compound & space group & case & experiment & functional & remark & result \\
\hline
Li$_{2}$TaSbO$_{6}$ & R$\bar{3}$ & - & - & DFT (PBE) & - & electron effective mass 0.63 mₑ \\
MgCdZn$_{2}$O$_{4}$ (magnesium cadmium zinc oxide) & Amm2 & (010) surface plane, slab thickness = 8.0 Å & - & HSE06 hybrid DFT & - & calculated smallest direct gap 0.616 eV \\
WSSe & P$\bar{3}$m1 & N$_{S}$, (0001) biaxial strain ε$_{∥}$ = +1.5% (ordered-cell indexing), 1 of 8 sublattice sites & - & PBE+D3(BJ) & - & substitution energy 1.75 eV \\
Zn$_{5}$HgS$_{4}$Se$_{2}$ & Cm & - & - & DFT (PBEsol) & - & electron effective mass 0.12 mₑ \\
dhcp Cu & - & neutral B$_{i}$, 36-atom supercell & - & DFT (PBEsol) & - & density of states within about 0.4 eV of the Fermi energy 0.311 states/eV per atom \\
Cd3HgSTeSe2 & Cm & - & - & DFT (PBEsol) & - & calculated density 6.167 g/cm^3; mean nearest-neighbour (NN) spacing 2.602 angstrom; unit cell dimension a 8.655 angstrom; cell length b 8.681 angstrom; lattice parameter c 6.131 angstrom; conventional unit-cell parameter β 90.03 ° \\
Ti3CN2 & P-3m1 & - & - & DFT (PBE) & - & atomic volume 9.8 Å³/atom \\
Ga$_{2}$PSb(100) & Pmn2$_{1}$ & slab thickness = 8.3 Å & - & HSE03 & - & CBM depth below vacuum 3.67 eV \\
In$_{4}$Ga$_{2}$Al$_{2}$Sb$_{3}$As$_{5}$ & Pm & - & - & PET-OMAD-S (machine-learned potential) & - & polycrystalline shear modulus in the Voigt-Reuss-Hill approximation 23.39 GPa; polycrystalline Young's modulus (Hill) 60.95 GPa; highest Γ-point phonon frequency of the simulation cell 344.4 1/cm; ΔE$_{mix}$ vs. R3m In$_{2}$GaAlAs$_{4}$ and R3m In$_{2}$GaAlSb$_{4}$ 26.69 meV/atom \\
TaWS$_{4}$ (tantalum tungsten sulfide) & P$\bar{6}$m2 & P$_{S}$ (next to 3 Ta), 1/16 substitution & - & PET-OMat-S (machine-learned potential) & doubtful: it includes the strain energy of another functional's geometry & substitution energy 1.85 eV \\
IrNiCuAl3 & P4mm & (110) surface, 6.3 Å film & - & r2SCAN meta-GGA & - & work function 4.86 eV \\
Ti$_{3}$VSi$_{4}$ (titanium vanadium silicide) & Pmmm & - & - & MACE-MPA-0 (machine-learned potential) & - & bulk modulus K 138 GPa \\
K$_{2}$TaNbO$_{6}$ (potassium tantalum niobium oxide) & P4/mmm & neutral V$_{O}$ (next to 2 Nb), 40-atom supercell & undoped KTa0.5Nb0.5O3 (alloy): band gap 3.6 eV & DFT (PBEsol) & - & calculated widest gap in the density of states around E$_{F}$ 1.917 eV; calculated highest occupied to lowest unoccupied eigenvalue gap 0.000 eV \\
InGa$_{2}$Al$_{3}$P$_{6}$ (indium gallium aluminum phosphide) & P1 & - & - & GFN1-xTB (tight binding) & - & atomic volume 22.5 Å³/atom \\
AlB$_{3}$N$_{4}$ & - & 2D sheet & - & DFT-LDA & doubtful: the cell and its end members may not have kept one structure & alloy formation energy referenced to the corresponding BN and AlN sheets 251.2 meV/atom \\
monoclinic ordered ZnS0.25Se0.25Te0.5(010) slab & Cm, No. 8 & film 8.3 angstroms in thickness & - & DFT (PBE) & - & mean nearest-neighbour (NN) spacing 2.426 angstrom; distance between the top and bottom atomic planes of the slab 6.965 angstrom; shortest interatomic distance 2.292 angstrom \\
In$_{5}$AlSb$_{6}$ (indium aluminum antimonide) & Cm & Cd$_{In}$ (site 1 of 5), 20% Cd doping & - & DFT (PBE) & - & unit cell dimension a 20.46 angstrom; cell length b 4.593 angstrom; lattice parameter c 9.204 angstrom; ⟨d⟩ from the doped site to its 4 NNs 2.838 angstrom; relative change in volume per atom -0.872 % \\
monteponite (CdO) & - & (001) surface plane, slab thickness = 16.7 Å & - & DFT (PBE) & - & mean nearest-neighbour (NN) spacing 2.386 angstrom; distance between the top and bottom atomic planes of the slab 14.36 angstrom; shortest interatomic distance 2.379 angstrom \\
InSn intermetallic & C2/m & (010) surface plane, slab thickness = 4.9 Å & - & DFT (PBEsol) & - & mean nearest-neighbour (NN) spacing 3.166 angstrom; distance between the top and bottom atomic planes of the slab 3.220 angstrom; shortest interatomic distance 3.015 angstrom \\
Mo$_{2}$S$_{3}$Se & P3m1 & - & - & PBE+D3(BJ) & - & unit cell dimension a 3.180 angstrom; lattice parameter c 12.24 angstrom \\
ThCoSi$_{3}$ (thorium cobalt silicide) & I4mm & (100) surface plane, slab thickness = 10.3 Å & - & DFT (PBEsol) & - & density of states within about 0.2 eV of the Fermi energy 0.420 states/eV per atom \\
YGaSc$_{4}$N$_{6}$ (yttrium gallium scandium nitride) & P2/m & neutral Y$_{Sc}$ (site 1 of 2), 24-atom supercell & - & DFT (PBE) & - & mean radial displacement of the defect's first coordination shell (positive outward) 0.065 angstrom; greatest distance moved by any host atom 0.166 angstrom \\
1T-NbS$_{2}$ & - & (0001) biaxial strain, ε$_{∥}$ = +1% & NbS2 (P-3m1): a = 3.42, c = 5.938 Å (film, 293 K, synchrotron powder XRD) & PBE+D3(BJ) & - & unit cell dimension a 3.350 angstrom; lattice parameter c 5.700 angstrom \\
SiGe & R-3m & (11-20) surface, 7.9 Å film, hydrogen-capped & - & PET-OMat-S (machine-learned potential) & - & surface energy referenced to the bulk and molecular H$_{2}$ 0.136 J/m² \\
Nb$_{2}$AsP(100) & Pmm2 & slab thickness = 5.1 Å & - & optB88-vdW & - & work function 4.73 eV \\
α-alane (AlH$_{3}$) & - & (11$\bar{2}$0) surface plane, slab thickness = 9.0 Å & bulk AlH3 (R-3c): optical gap 3.72 eV (powder, UV-vis diffuse reflectance absorption edge) & PBE0@PBE & - & calculated VBM–CBM gap 3.73 eV \\
LaScNb$_{2}$O$_{8}$ (lanthanum scandium niobium oxide) & C2 & - & - & MACE-MPA-0 (machine-learned potential) & - & atomic volume 12.8 Å³/atom \\
Ga2AlP3 & P3m1 & Sn substituting for Ga (site 2 of 2), 1 in 8 & - & LAK & - & calculated widest gap in the density of states around E$_{F}$ 2.003 eV; calculated highest occupied to lowest unoccupied eigenvalue gap 0.000 eV \\
Li$_{3}$SbTe$_{4}$ & P$\bar{4}$3m & - & - & DFT (PBE) & - & calculated widest gap in the density of states around E$_{F}$ 1.203 eV; calculated highest occupied to lowest unoccupied eigenvalue gap 0.781 eV \\
CsCNS(100) & Pnma & slab thickness = 7.9 Å & - & revTPSS & doubtful: it includes the strain energy of another functional's geometry & surface energy γ 0.07 J/m² \\
Pd$_{2}$SiGe(010) & Pmc2$_{1}$ & slab thickness = 18.5 Å & - & r2SCAN meta-GGA & - & density of states within about 0.2 eV of the Fermi energy 0.373 states/eV per atom \\
Cd$_{2}$SeTe(100) & P4/nmm & slab thickness = 8.3 Å & - & WC & doubtful: it includes the strain energy of another functional's geometry & surface energy γ 0.27 J/m² \\